Simulation summary

With HSE06, we obtain for Hf2ZrTiO8 (Cmm2) (-3% uniaxial strain along [100]) a computed E_g (direct) of 4.210 eV. With GW (G₀W₀@PBE), we obtain for Hf1 Pt1 S4 (P2/m, monoclinic) a computed E_g (direct) of 1.604 eV. Calculations on CaSrHf2O6 (P4/mmm) with PBE yield a computed E_g (direct) of 4.089 eV. Calculations on Al1 Ga2 In1 S6 (R3, rhombohedral) with GW (G₀W₀@PBEsol) yield a computed E_g (direct) of 2.182 eV. Calculations on Al5 N6 Y1 (P3m1, trigonal) with PBEsol yield a computed E_g (direct) of 2.588 eV. Calculations on CaH2GeO4 (I-42d) with mBJ yield a computed E_g (direct) of 6.662 eV. With GLLB-SC, we obtain for Al4 Ga1 N6 Y1 (Cm, monoclinic) (+3% biaxial strain in the (100) plane) a computed E_g (direct) of 4.304 eV. As measured, unstrained BaS (NaCl structure, Fm-3m) has a smallest direct gap of 3.94 eV (2 K, at X). Calculations on rocksalt BaS (Fm-3m, cubic) (+1% uniaxial strain along [110]) with GW (G₀W₀@LDA) yield a computed E_g (direct) of 3.608 eV. With HSE03, we obtain for Al2 N3 Sc1 (P3m1, trigonal) a computed E_g (direct) of 4.038 eV. Calculations on ordered Cr2S1.5Se1.5 (R3, rhombohedral) (-0.8% uniaxial strain along [0001]) with PBE yield a computed E_g (direct) of 0.246 eV. With HSE06@PBE, we obtain for Ge1 O8 Si1 Sn2 (P2/m, monoclinic) (+0.75% biaxial strain in the (001) plane) a computed E_g (direct) of 2.837 eV. In the lab, unstrained RuGe0.5Si0.5 (alloy, P213) shows a band gap of 0.2 eV (electrical transport). Calculations on ordered RuGe0.5Si0.5 (P21, monoclinic) (+0.75% uniaxial strain along [010]) with HSE06 (remark: doubtful: the step to a band edge, which was taken from another method's bands, may not hold here) yield a computed E_g (direct) of 0.707 eV. Calculations on trigonal Li2ZrF6 with GW (G₀W₀@PBEsol) yield a computed E_g (direct) of 11.17 eV. Calculations on Cd1 Te3 Zn2 (P3m1, trigonal) (at 2 GPa) with HSE06@PBE yield a computed E_g (direct) of 1.599 eV. With HSE06, we obtain for Al1 N6 Sc5 (P-3m1, trigonal) (remark: doubtful: the step to a band edge, which was taken from another method's bands, may not hold here) a computed E_g (direct) of 2.264 eV. Calculations on C3 Ge1 O8 (C2, monoclinic) (+4.5% biaxial strain in the (001) plane, other dimensions held) with HSE06@PBE yield a computed E_g (direct) of 6.323 eV.